## LiCoFeF6 (lithium cobalt iron fluoride) in #150
PBE+U results
volume: 11.4 Å³/atom

## SnSi3 (tin silicide) in #44
GGA-PBEsol results
volume: 23.2 Å³/atom

## chalcopyrite CuInSe2 in I-42d
GGA-PBE results
volume: 25.4 Å³/atom
measured: volume 24.30 Å³/atom (293 K, diffraction)

## SbB7N8 in Amm2
rev-vdW-DF2 results
volume: 10.1 Å³/atom